First-principles data

crystal & space group & method & ΔH$_f$ [eV atom⁻¹] & observed \\
\hline
Ca3VO4 & I4/mmm & r2SCAN+U & -2.96 & - \\
Bi$_2$O$_3$ & Pa$\bar{3}$, No. 205 & DFT (r2SCAN) & -1.25 & Bi2O3 (monoclinic, P21/c): formation enthalpy = -574 kJ/mol (298 K) \\
NiPdBe & P4/nmm, No. 129 & r2SCAN+rVV10 & -0.34 & - \\
WO$_3$ & Pnma, No. 62 & HSE06+D3 & -1.97 & WO3 (P21/c): formation enthalpy = -842.9 kJ/mol, or -2.184 eV/atom \\
Au$_5$Al$_6$O$_{12}$ & Amm2, No. 38 & DFT (r2SCAN) & -2.14 & - \\
Sc$_{23}$SnSe$_{24}$S$_{24}$ & P$\bar{1}$, No. 2 & DFT (r2SCAN) & -1.64 & - \\
La$_4$ZnSb$_2$ & I$\bar{4}$2d, No. 122 & r2SCAN+rVV10 & -0.94 & - \\
KSr$_4$SiS$_4$ & Pban, No. 50 & DFT (r2SCAN) & -1.96 & - \\
Co$_4$NbNTe$_4$ & I4/m, No. 87 & DFT (r2SCAN) & -0.13 & - \\
Ba$_8$Bi$_3$AsSe$_2$ & C2, No. 5 & HSEsol & -1.50 & - \\
CaCeTiN$_3$ & C2/c, No. 15 & DFT (r2SCAN) & -1.60 & - \\
FeAsSe & P21/c & DFT (r2SCAN) & -0.20 & - \\
KSc5S6 & P-3m1 & DFT (r2SCAN) & -2.08 & - \\
Zn3WN4 & Pbca & DFT (r2SCAN) & -0.40 & - \\
CoSn2Ge & Cmce & DFT (r2SCAN) & 0.10 & - \\
Bi$_4$GeS$_7$ & P2$_1$/m, No. 11 & vdW-DF-cx & -0.37 & - \\
spinel ZnCr$_2$S$_4$ & - & DFT (r2SCAN) & -1.07 & - \\
Co$_2$NiSn$_3$ & P6/mmm, No. 191 & DFT (r2SCAN) & -0.01 & - \\
Be$_2$SnSiAs$_4$ & I$\bar{4}$, No. 82 & r2SCAN+rVV10 & -0.26 & - \\
Mg$_2$SnSiN$_4$ & Pc, No. 7 & r2SCAN+rVV10 & -0.98 & - \\
NaTaO2 & P63/mmc & DFT (r2SCAN) & -2.44 & - \\
Pa$_2$Ni$_8$CuSi & Pmmm, No. 47 & DFT (r2SCAN) & -0.46 & - \\
WTeO$_6$ & P2$_1$/c, No. 14 & r2SCAN+U & -1.60 & - \\
Mg$_3$CdTeSe$_3$ & Cm, No. 8 & r2SCAN+rVV10 & -1.17 & - \\
ZrW$_3$Re$_4$N$_{12}$ & C2/m, No. 12 & DFT-PBEsol & -0.51 & - \\
Ir3GaAs2 & Pnma & DFT (r2SCAN) & -0.33 & - \\
Cu$_3$VO$_4$ & I$\bar{4}$2m, No. 121 & r2SCANh & -1.37 & - \\
VMoO$_5$ & Pnma, No. 62 & r2SCAN+U & -2.12 & - \\
Mg$_4$W$_3$TeO$_{16}$ & P2, No. 3 & DFT (r2SCAN) & -2.44 & - \\
Nb6SiS14 & P1 & r2SCAN+rVV10 & -1.07 & - \\
Hf$_{10}$Ga$_3$PbSnC$_6$ & P3m1, No. 156 & DFT (r2SCAN) & -0.83 & - \\
CaNiSi & P2$_1$/c, No. 14 & DFT (r2SCAN) & -0.60 & - \\